How well do first-principles methods describe C2H8CdN4O8Re2S2 (P21/c)?

### Volume
| source | value | notes |
|---|---|---|
| r2SCAN+rVV10 | 12.29 Å³/atom | calculated |
| measured | 13.05 Å³/atom | 292 K, diffraction |